First-principles data

[r2SCAN] TbNi6Ge4 [P-6m2] (remark: 4f moments left out): net moment = 0.00 μB/atom
[r2SCAN] ZrTaN [P4/nmm]: density = 10.96 g/cm³, energy above competing phases = 33 meV/atom, cohesive energy = 7.39 eV/atom, states at Fermi level = 0.47 per eV per atom
[r2SCAN] KNd2NbO6 [C2/m]: volume = 15.2 Å³/atom
[r2SCAN, from the Fermi surface] Hf4NiP [I422]: mean plasma frequency = 2.82 eV
[r2SCAN+rVV10] NdThSb2 [I41/amd] (remark: 4f moments left out): net moment = 0.00 μB/atom
[HSE06] Pb2SeS [R-3m]: computed band gap = 0.76 eV; vs observed: PbS0.5Se0.5 (alloy, Fm-3m): band gap = 0.33 eV (300 K)
[r2SCAN] ZrVF6 [Fm-3m]: volume = 16.8 Å³/atom; vs observed: volume = 16.74 Å³/atom (diffraction)
[r2SCAN, at 300 K with vibrations] ScMg2Al [Pmmm]: volume at 300 K with vibrations by r2SCAN = 20.85 Å³ per atom
[HSE06] M-YTaO4 [C2/c]: volume = 12.2 Å³/atom; vs observed: YTaO4 (P2/c): volume = 12.21 Å³/atom (diffraction)
[harmonic phonons (r2SCAN+U, with PBEsol+U's Born charges)] Ba3Fe2O6 [I4/mmm]: lowest optical phonon at Γ (negative if imaginary) by r2SCAN+U = 67 cm⁻¹, highest phonon at Γ without the LO shift by r2SCAN+U = 600 cm⁻¹, lowest phonon among the waves that double the cell (negative if imaginary) by r2SCAN+U = 36 cm⁻¹, most imaginary phonon (negative, or 0 if there is none) by r2SCAN+U = 0 cm⁻¹, top of the phonon spectrum by r2SCAN+U = 633 cm⁻¹, mean phonon frequency by r2SCAN+U = 263 cm⁻¹
[a symmetry test for piezoelectricity] CsCr(SO4)2 [C2/m]: largest harvesting figure e31,f²/ε = 0.0 GPa, hydrostatic piezoelectric coefficient = 0.0 pC/N, largest piezoelectric shear coefficient = 0.0 pC/N, largest coupling of a shear thickness vibration = 0.0 %
[HSE06, on the structure from r2SCAN] Gd5Y3O12 [C2]: electronic permittivity = 3.67
[strained cells' stresses (r2SCAN+rVV10)] Sn3S4 [C2/m]: longitudinal modulus, as AMSET was given it = 68 GPa
[r2SCAN+D4] 1T-ZrTe2: spin polarisation of the current, negative for the minority spin = 0.00 %, root-mean-square Fermi velocity = 3.94 10⁵ m/s, plasma frequency along a = 1.72 eV, plasma frequency along b = 1.72 eV, plasma frequency along c = 0.68 eV, lowest plasma frequency of any direction = 0.68 eV
[r2SCAN] Tm3N2S [P-3m1]: shear modulus = 110 GPa, Young's modulus = 266 GPa
[r2SCAN+U] ScV2O6 [Cm]: density = 3.35 g/cm³, energy above competing phases = 54 meV/atom